First-principles data

- barium aluminum titanium oxide (BaAl₂TiO₆) (P4/mmm): LDA mean electron mass 0.88 electron masses
- ordered EuS₀.₅Te₀.₅ (P4/mmm): PBE lattice constant a 4.409 Å, lattice constant c 6.249 Å, density 6.338 g/cm³, mean distance to the nearest neighbour 3.118 Å
- WMoS2Se2 (P-6m2), -3.6% biaxial strain in the (0001) plane: rev-vdW-DF2 lattice constant a 3.116 Å, lattice constant c 12.97 Å, density 7.645 g/cm³, mean distance to the nearest neighbour 2.456 Å, shortest distance from S to its first shell of neighbours 2.407 Å, longest distance from S to its first shell of neighbours 2.407 Å
- MgSnCSe (R3m): HSE06 theoretical band gap 0.19 eV
- scandium aluminum nitride (Sc₂AlN₃) (P-3m1), -1.6% strain applied along the [0001] axis: CHGNet 0.3.0+D3(BJ) (machine-learned potential) energy relative to the unstrained cell 2.259 meV/atom, uniaxial stress, positive in tension -4.313 GPa
- Sc₂Ge₂Te₅ (P-3m1): HSE03 theoretical band gap 0.90 eV
- SbNi₂AlO₆ (R3), +2% isotropic strain within the (0001) plane: PBE (remark: doubtful) hole mass (harmonic mean over directions) 6.223 m_e
- dhcp Al (P6₃/mmc), input structure in space group P63/mmc: r2SCAN volume 15.9 Å³ per atom [experiment: Al (Fm-3m): volume = 16.41 Å³/atom (diffraction)]
- lithium zirconium molybdenum oxide (Li₂ZrMoO₆) (R3): PBE (remark: doubtful: it includes the strain energy of another functional's geometry) energy of formation -2.44 eV per atom
- niobium molybdenum sulfide (NbMoS₄) (P-6m2): GFN1-xTB (tight binding) (remark: doubtful: it relaxed to a cell whose proportions differ from the given one's by over 8%) volume 17.0 Å³ per atom
- BN (Fmm2), -3.6% equibiaxial strain in (010), other strain components zero: rev-vdW-DF2 (remark: without LO-TO splitting) top optical phonon 1552 cm⁻¹ [experiment: unstrained BN (hexagonal, P63/mmc): highest zone-centre phonon = 1370 cm⁻¹ (Lorentz oscillator parameters from literature infrared data)]
- strontium lead tin oxide (SrPbSn₂O₆) (Amm2), +3% strain applied along the [010] axis: PBE longest distance from Sn to its first shell of neighbours 2.179 Å, mean transverse strain -0.694 %
- magnesium tin bromide (Mg₂SnBr₆), atomically thin sheet, +1.5% in-plane biaxial strain: PBE mean distance to the nearest neighbour 2.744 Å, height between the outermost atoms 3.198 Å, shortest distance from Br to its first shell of neighbours 2.691 Å, longest distance from Br to its first shell of neighbours 3.037 Å
- Mg2HfZrO6 (P4/mmm): HSE06@PBE theoretical band gap 2.14 eV
- γ′-Ni₃Al: PBEsol lattice constant a 3.519 Å, density 7.739 g/cm³, mean distance to the nearest neighbour 2.488 Å, shortest distance from Al to its first shell of neighbours 2.488 Å, longest distance from Al to its first shell of neighbours 2.488 Å [experiment: a = 3.561 Å (L1_2), density = 7.5 g/cm³]
- Ni-Fe compound NiFe₂ (P-3m1), at the lattice parameters of NiAl₂: PBEsol mean distance to the nearest neighbour 2.578 Å, mean distance from the Fe site to its 3 nearest neighbours 2.578 Å
- Cr3SnN (R-3m), -3% biaxial strain in the (11-20) plane, other dimensions held: PBE mean distance to the nearest neighbour 2.091 Å, shortest distance from Cr to its first shell of neighbours 1.919 Å, longest distance from Cr to its first shell of neighbours 1.949 Å
- In₃P₂Sb (P3m1): PBEsol (remark: doubtful) shear modulus (Hill average) 15.07 GPa, Young's modulus (Hill average) 41.54 GPa, elastic constant C11 77.30 GPa, elastic constant C12 58.82 GPa, elastic constant C13 33.03 GPa, elastic constant C33 109.0 GPa
- PdAu (R-3m), +2.25% biaxial strain in the (10-10) plane: PBEsol volume 16.2 Å³ per atom
- TiSi2O6 (C2), +1.5% biaxial strain in the (001) plane: PBE volume 15.7 Å³ per atom
- Sc₂CdS₄ thiospinel, at the lattice parameters of Lu₂CdS₄: LDA mean electron mass 0.22 electron masses
- cuprite-type Ag2O (Pn-3m): LDA volume 16.6 Å³ per atom [experiment: volume = 17.98 Å³/atom (diffraction)]
- SrLa (Pm-3m): MS2 (remark: doubtful: it includes the strain energy of another functional's geometry) energy of formation 0.26 eV per atom
- ordered Ge₁.₅Si₁.₅N₄ (P-6), -3% isotropic strain within the (0001) plane: PBEsol theoretical smallest direct gap 3.442 eV
- hexagonal CuSe, +3% isotropic strain within the (0001) plane: PBEsol density of states within about 0.4 eV of the Fermi level 0.396 states/eV per atom, energy relative to the unstrained cell 20.63 meV/atom, mean in-plane stress, positive in tension 5.383 GPa
- ordered Si₀.₅Ge₀.₅ (P-3m1), -1.2% isotropic strain within the (0001) plane: Tersoff (force field) (remark: without LO-TO splitting) top optical phonon 521 cm⁻¹ [experiment: Si0.5Ge0.5 (diamond-type random alloy, Fd-3m): highest zone-centre phonon = 490 cm⁻¹ (film, 300 K, Raman scattering)]
- AgBiO2 (P4mm), at 4.5 GPa: HSE06 theoretical band gap 0.70 eV
- SnTe2 (Fd-3m): PBEsol lattice constant a 11.34 Å, density 6.806 g/cm³, mean distance to the nearest neighbour 2.976 Å
- 1T-HfSe₂, -3% isotropic strain within the (0001) plane: PET-OMat-S+D3(BJ) (machine-learned potential) energy relative to the unstrained cell 18.95 meV/atom, mean in-plane stress, positive in tension -4.210 GPa
- indium gallium phosphide (InGa₂P₃) (Cc): LDA volume 21.2 Å³ per atom
- ordered Ge₀.₂₅Sn₀.₇₅ (P-4m2): PBE (remark: doubtful) density of states within about 0.2 eV of the Fermi level 0.095 states/eV per atom
- Co-Pd compound CoPd (R-3m): RPBE density of states within about 0.2 eV of the Fermi level 1.085 states/eV per atom, mean Fermi velocity 3.562 10⁵ m/s, spin polarisation near the Fermi level -74.75 %, largest spin moment on one atom 1.905 μB [experiment: Co0.5Pd0.5 (alloy, Fm-3m): ordered moment = 1.97 μB (for Co, magnetic diffuse neutron scattering)]